Calculated properties

Hf2Ti2Se5S3 [P1] by LDA (remark: doubtful: it includes the strain energy of another functional's geometry) => formation enthalpy -1.44 eV/atom
MgPdAu6 [I4/mmm] by PET-OMat-S (machine-learned potential) => formation enthalpy -0.27 eV/atom
MgLa2SnO6 [R-3] by RPA@r2SCAN => formation enthalpy -3.07 eV/atom
NiAu2Zn3 [P4/mmm] by SevenNet-0 (machine-learned potential) (remark: doubtful: it relaxed to a cell whose proportions differ from the given one's by over 8%) => formation enthalpy -0.24 eV/atom
MnP-type IrSi by optB88-vdW (remark: doubtful: it includes the strain energy of another functional's geometry) => formation enthalpy -0.59 eV/atom; vs expt.: formation enthalpy -128.8 kJ/mol (powder, high-temperature direct synthesis calorimetry)
GaIn2B2N5 [Cm] by GGA-PBEsol => formation enthalpy -0.29 eV/atom
Y3Ru2Pt [P4/mmm] by HSE (remark: doubtful: it includes the strain energy of another functional's geometry) => formation enthalpy -0.79 eV/atom
ZrPSe [Immm] by PET-OMat-S (machine-learned potential) => formation enthalpy -1.12 eV/atom
HfTeH2 [Pmn21] by TPSS (remark: doubtful: it includes the strain energy of another functional's geometry) => formation enthalpy -0.58 eV/atom
Sc3Au2Zn [P4/mmm] by GGA-PBEsol => formation enthalpy -0.69 eV/atom
W4C2SiGe [P-6m2] by PET-OMat-S (machine-learned potential) => formation enthalpy 0.10 eV/atom
InGaPAs [P3m1] by SevenNet-l3i5 (machine-learned potential) => formation enthalpy -0.29 eV/atom
MgY2GeO6 [R-3] by HSE => formation enthalpy -2.94 eV/atom
K2PtTe2 [Cmc21] by LDA (remark: doubtful: it includes the strain energy of another functional's geometry) => formation enthalpy -0.78 eV/atom
Sr2LaBiO6 [R-3] by SevenNet-l3i5 (machine-learned potential) => formation enthalpy -2.38 eV/atom
NaInSeTe [I212121] by SCAN+rVV10 (remark: doubtful: it includes the strain energy of another functional's geometry) => formation enthalpy -0.78 eV/atom
Ga2AlNAs2 [Cm] by PET-OMat-S (machine-learned potential) => formation enthalpy -0.35 eV/atom
CoFePt2 [I-4m2] by r²SCAN (remark: not the ground state) => formation enthalpy -0.12 eV/atom
Zr2Ga [I4/mmm] by BLYP (remark: doubtful: it includes the strain energy of another functional's geometry) => formation enthalpy -0.26 eV/atom; vs expt.: Zr2Ga (I4/mcm): formation enthalpy -160.2 kJ/mol, or -0.5535 eV/atom (powder, high-temperature direct synthesis calorimetry)
LaPtCuGa [R3m] by GGA-PBEsol => formation enthalpy -0.66 eV/atom
Sr5CaAg4Zn2 [C2/m] by LDA => formation enthalpy -0.19 eV/atom
SrCa4CdTe6 [C2/m] by GGA-PBEsol => formation enthalpy -1.41 eV/atom
Mg3CdZn4Se8 [P3m1] by PBEsol+D3 (remark: doubtful: it includes the strain energy of another functional's geometry) => formation enthalpy -0.78 eV/atom
Lu4Pt4AlGa [C2/m] by MS-B86bl (remark: doubtful: it includes the strain energy of another functional's geometry) => formation enthalpy -1.16 eV/atom
SrAgZnGa2 [I-4m2] by r²SCAN => formation enthalpy -0.37 eV/atom
Ta2Nb3V [R-3m] by mBEEF => formation enthalpy 0.11 eV/atom
BaLa2Pt [R3m] by HSE => formation enthalpy -0.63 eV/atom
BaTaNbO6 [Cm] by r2SCAN+D3(BJ) (remark: doubtful: it includes the strain energy of another functional's geometry) => formation enthalpy -3.16 eV/atom
Sn2SiS3Se3 [P3m1] by HSE06+D3(BJ) => formation enthalpy -0.49 eV/atom
LiSb3O4I2 [Amm2] by GGA-PBEsol => formation enthalpy -1.29 eV/atom
CoIn2Cu [P4/mmm] by SevenNet-0 (machine-learned potential) (remark: not the ground state) => formation enthalpy 0.11 eV/atom
NbTiS3Te [P3m1] by MS-B86bl (remark: doubtful: it includes the strain energy of another functional's geometry) => formation enthalpy -0.91 eV/atom